When tetragonal ZrAl3 is calculated with PET-OMat (a learned potential that was trained on PBE), at its own relaxed structure and not DFT's, the average volume per atom is 17 Å³ per atom. In the lab, ZrAl3 (I4/mmm) shows a volume of 17.34 Å³/atom (diffraction).